Computed values

Compound	Space group	Case	Method	Remark	Result	experiment
triclinic As$_8$CoFe$_2$Ni	P$\bar{1}$	-	r²SCAN	-	volume 15.6 Å³ per atom	-
(11$\bar{2}$0)-oriented rhombohedral N$_{16}$O$_9$WZr$_{15}$ surface	R3	-	r²SCAN	-	surface energy 1.52 J/m²	-
(1 0 0)-oriented tetragonal CoGe$_3$Sr surface	I4mm	-	r²SCAN	on (100), next to Co	barrier to splitting adsorbed H2 in r2SCAN 0.05 eV; transition-state energy for splitting H2 in r2SCAN -0.53 eV; energy of H2's fragments side by side in r2SCAN -0.58 eV	-
Ti8C7	Fm-3m	dilute Cu solute	r²SCAN	-	heat of solution of Cu 2.51 eV; heat of solution of Cu at saturation 2.51 eV; change of volume by one atom of Cu 10.6 Å³; excess of the heat at saturation over that from the element 0.00 eV	-
(2 1 3)-oriented tetragonal Nb$_5$Si$_3$ surface	I4/mcm	-	r²SCAN	-	adsorption energy of F by r2SCAN -2.33 eV	-
triclinic Fe$_8$O$_{28}$P$_7$V	P1	-	r2SCAN+U	-	formation energy -2.21 eV per atom	-
(3 3 1)-oriented cubic HfRe surface	Fd$\bar{3}$m	-	GGA-PBEsol	-	work function 3.81 eV	-
trigonal Mg$_{15}$Se$_{11}$Te$_4$	P$\bar{3}$m1	-	DD-r2SCANH with spin-orbit coupling	-	computed band gap 1.20 eV	-
tetragonal Be$_3$LiNaO$_4$	I4/m	-	r2SCAN, harmonic	-	lowest optical phonon at Γ (negative if imaginary) by r2SCAN 117 cm⁻¹; highest phonon at Γ without the LO shift by r2SCAN 930 cm⁻¹; lowest phonon among the waves that double the cell (negative if imaginary) by r2SCAN 102 cm⁻¹; most imaginary phonon (negative, or 0 if there is none) by r2SCAN 0 cm⁻¹; top of the phonon spectrum by r2SCAN 1014 cm⁻¹; mean phonon frequency by r2SCAN 520 cm⁻¹	-
hexagonal CuHoIn	P$\bar{6}$2m	-	r²SCAN	-	shear modulus 49 GPa; Young's modulus 124 GPa	-
Co2FeGa	Fm-3m	elements: metals	r²SCAN	-	energy of the cheapest swap of two unlike atoms 0.58 eV	-
rhombohedral Al$_2$FeNi	R$\bar{3}$m	-	r²SCAN	-	formation energy -0.42 eV per atom	AlFe0.5Ni0.5 (alloy, Pm-3m): formation enthalpy -89 kJ/mol (high-temperature direct synthesis calorimetry)
trigonal Ba$_8$Cu$_8$KP$_8$	P$\bar{3}$m1	-	r2SCAN+rVV10	-	formation energy -0.83 eV per atom	-
tetragonal CuPS$_3$	P4$_2$/mnm	-	r2SCAN+rVV10	-	bulk modulus 34 GPa	-
(10$\bar{1}$3)-oriented trigonal B$_4$C$_{17}$Ti$_{14}$W$_4$ surface	P$\bar{3}$m1	-	r²SCAN	-	surface energy 2.98 J/m²	-
tetragonal Ga$_2$GeTe	P$\bar{4}$m2	-	r2SCAN+rVV10	-	bulk modulus 56 GPa	-